DFT-r2SCAN gives fcc strontium an atomic volume of 57.2 Å³ per atom. When it is measured, the volume is 56.32 Å³/atom (diffraction). PBE0 predicts that defect stannite HgIn2Te4 has a bulk elastic modulus of 26 GPa. In experiments on it, the bulk modulus is 29.9 GPa (defect stannite, single crystal, 77 K, ultrasonic).